Simulation summary

When SrRuO3 (I4/mcm) is calculated with PBEsol, the density of states within about 0.2 eV of the Fermi energy is 0.519 states/eV per atom, the degree of spin polarisation around E_F is -17.13 % and the largest local spin magnetic moment μ_spin is 0.965 μ_B. Experimentally, SrRuO3 (Pnma) has an ordered moment of 1.4 μB (for Ru, neutron powder diffraction).
When NbCoMo4 (Cmmm) (lattice fixed to that of NbWMo4) is calculated with r2SCAN+rVV10, the density of states within about 0.2 eV of the Fermi energy is 0.835 states/eV per atom, the degree of spin polarisation around E_F is 15.03 % and the largest local spin magnetic moment μ_spin is 1.988 μ_B.
When LaPdAl4Ge2 (R-3m) is calculated with r2SCAN, the density of states within about 0.2 eV of the Fermi energy is 0.208 states/eV per atom.
We ran LDA on MgCdInBi (Pmmm) (under uniaxial strain of -2.4% in the [001] direction, other dimensions fixed) and found that its density of states within about 0.2 eV of the Fermi energy is 0.406 states/eV per atom, its mean Fermi speed is 9.580 10⁵ m/s, its E_strain is 3.503 meV/atom and its applied uniaxial stress (σ > 0 for tension) is -1.842 GPa.